Simulation summary

Within PBE, Au1 In1 S1 Se1 (space group R3m, rhombohedral) is found to have a density of states within about 0.2 eV of the Fermi level of 0.495 states/eV per atom and a mean Fermi velocity of 5.218 10⁵ m/s.
HfZrN2 (space group P-6m2) was studied in PBE, where its density of states within about 0.2 eV of the Fermi level equals 0.269 states/eV per atom.
N1 Ta1 (space group P6<sub>3</sub>/mmc, hexagonal) (cell parameters taken from MoN) was studied in r²SCAN, where its density of states within about 0.2 eV of the Fermi level equals 0.256 states/eV per atom.
Sn1 Te6 W1 Zr1 (space group P3m1, trigonal) was studied in rev-vdW-DF2, where its density of states within about 0.2 eV of the Fermi level equals 0.544 states/eV per atom.
Within PBEsol, TiAl2 (space group I4/mmm) is found to have a density of states within about 0.2 eV of the Fermi level of 0.533 states/eV per atom and a mean Fermi velocity of 4.496 10⁵ m/s.
Within AM05, Cr1 N2 Na1 (space group I-42d, tetragonal) (-1.6% (001) biaxial strain) is found to have a density of states within about 0.2 eV of the Fermi level of 0.534 states/eV per atom, a spin polarisation near the Fermi level of 6.13 % and a largest spin moment on one atom of 0.660 μB.
Within PBEsol, Bi1 Se3 (space group P4/mmm, tetragonal) (remark: doubtful) is found to have a density of states within about 0.2 eV of the Fermi level of 0.631 states/eV per atom and a mean Fermi velocity of 9.006 10⁵ m/s.
C11b MoGe<sub>2</sub> was studied in LDA, where its density of states within about 0.2 eV of the Fermi level equals 0.252 states/eV per atom and its mean Fermi velocity equals 4.143 10⁵ m/s.
Within PBEsol, Bi1 Cl4 I4 Sb1 (space group Pmmm, orthorhombic) is found to have a density of states within about 0.2 eV of the Fermi level of 0.684 states/eV per atom.
Within PBE, As2 Mg1 Tl2 (space group R-3m, rhombohedral) is found to have a density of states within about 0.2 eV of the Fermi level of 0.336 states/eV per atom, a shear modulus (Hill average) of 10.17 GPa, a Young's modulus (Hill average) of 27.65 GPa, an elastic constant C11 of 52.59 GPa, an elastic constant C12 of 21.76 GPa and an elastic constant C13 of 21.13 GPa.
Within r²SCAN, Al1 Sb1 (space group P6<sub>3</sub>/mmc, hexagonal) is found to have a density of states within about 0.2 eV of the Fermi level of 0.571 states/eV per atom.
Within LDA, S3 Se1 Ti1 V1 (space group P3m1, trigonal) (cell parameters taken from TiMoS<sub>3</sub>Se) is found to have a density of states within about 0.2 eV of the Fermi level of 0.687 states/eV per atom, a largest spin moment on one atom of 0.001 μB and a spin polarisation near the Fermi level of -13.58 %.
Cu1 Se2 (space group Pnnm, orthorhombic) was studied in PBEsol, where its density of states within about 0.2 eV of the Fermi level equals 0.470 states/eV per atom.
Au3 Si1 (space group Fm-3m, cubic) was studied in PBEsol, where its density of states within about 0.2 eV of the Fermi level equals 0.183 states/eV per atom and its mean Fermi velocity equals 11.56 10⁵ m/s.
Within WC, cubic CaVO<sub>3</sub> (space group Pm-3m, cubic) is found to have a density of states within about 0.2 eV of the Fermi level of 0.320 states/eV per atom.
Mo1 Nb1 S6 W1 (space group Cm, monoclinic) (+1.5% (010) biaxial strain) was studied in GFN1-xTB (tight binding), where its density of states within about 0.2 eV of the Fermi level equals 0.634 states/eV per atom, its energy relative to the unstrained cell equals 2.801 meV/atom and its mean in-plane stress, positive in tension equals 1.637 GPa.
BaTiTe3 (space group P63/mmc) was studied in WC, where its density of states within about 0.2 eV of the Fermi level equals 0.485 states/eV per atom, its elastic constant C11 equals 60.85 GPa, its elastic constant C12 equals 43.39 GPa, its elastic constant C13 equals 25.67 GPa, its elastic constant C33 equals 74.69 GPa and its elastic constant C44 equals -5.14 GPa.
Within r²SCAN, B2 LuAu (space group Pm-3m, cubic) (-3% biaxial strain in (111), no Poisson relaxation) is found to have a density of states within about 0.2 eV of the Fermi level of 0.437 states/eV per atom, a mean Fermi velocity of 8.008 10⁵ m/s, an energy relative to the unstrained cell of 33.67 meV/atom and a mean in-plane stress, positive in tension of -8.356 GPa.
N1 W1 (space group P6<sub>3</sub>mc, hexagonal) was studied in LDA (VWN), where its density of states within about 0.2 eV of the Fermi level equals 0.698 states/eV per atom and its mean Fermi velocity equals 3.584 10⁵ m/s.
Within PBEsol, rock-salt SnAs (space group Fm-3m) is found to have a density of states within about 0.2 eV of the Fermi level of 0.335 states/eV per atom and a mean Fermi velocity of 14.29 10⁵ m/s.
HfCr2N3 (space group I4/mmm) was studied in WC, where its density of states within about 0.2 eV of the Fermi level equals 0.436 states/eV per atom, its spin polarisation near the Fermi level equals 34.37 % and its largest spin moment on one atom equals 2.428 μB.
Within revTPSS, As2 Pd2 Sr1 (space group I4/mmm, tetragonal) is found to have a density of states within about 0.2 eV of the Fermi level of 0.380 states/eV per atom.
Co3 Ga2 Mn3 (space group R-3m, rhombohedral) was studied in PBE (remark: doubtful), where its density of states within about 0.2 eV of the Fermi level equals 0.652 states/eV per atom, its spin polarisation near the Fermi level equals 10.05 % and its largest spin moment on one atom equals 3.120 μB.
Ag2 Hf2 O5 (space group P4/mmm, tetragonal) (cell parameters taken from Na<sub>2</sub>Hf<sub>2</sub>O<sub>5</sub>) was studied in revTPSS (remark: doubtful), where its density of states within about 0.2 eV of the Fermi level equals 0.063 states/eV per atom.
F1 Sb1 W1 (space group P-6m2, hexagonal) was studied in PW91 (remark: doubtful), where its density of states within about 0.2 eV of the Fermi level equals 1.046 states/eV per atom.
Pb4 Pt1 Rh1 (space group I422, tetragonal) (sheared by +4.5% between the [001] and [110] axes) was studied in PBE, where its density of states within about 0.2 eV of the Fermi level equals 0.575 states/eV per atom, its energy relative to the unstrained cell equals 2.480 meV/atom and its shear stress equals 0.782 GPa.
AgCuAu (space group I4mm) was studied in PBE, where its density of states within about 0.2 eV of the Fermi level equals 0.301 states/eV per atom.
Within PBEsol+D3(BJ), Cu2AuIn (space group F-43m) is found to have a density of states within about 0.2 eV of the Fermi level of 0.257 states/eV per atom and a mean Fermi velocity of 13.01 10⁵ m/s.
Within PBE, an ultrathin sheet of Nb1 S2 is found to have a density of states within about 0.2 eV of the Fermi level of 0.621 states/eV per atom.
Within r2SCAN+rVV10, Cu1 In1 Si1 (space group I4mm, tetragonal) is found to have a density of states within about 0.2 eV of the Fermi level of 0.392 states/eV per atom and a mean Fermi velocity of 10.70 10⁵ m/s.
Within PW91, Al1 Co2 Fe1 (space group Fm-3m, cubic) (cell parameters taken from Co<sub>2</sub>FeSi) (remark: doubtful) is found to have a density of states within about 0.2 eV of the Fermi level of 0.263 states/eV per atom and a spin polarisation near the Fermi level of 60.39 %.
Ni1 O1 (space group F-43m, cubic) was studied in r²SCAN, where its density of states within about 0.2 eV of the Fermi level equals 0.734 states/eV per atom, its mean Fermi velocity equals 2.079 10⁵ m/s, its spin polarisation near the Fermi level equals -100 % and its largest spin moment on one atom equals 1.604 μB. As measured, Ni1 O1 (Fm-3m) has an ordered moment of 2.2 μB (for Ni, 300 K, magnetic X-ray scattering).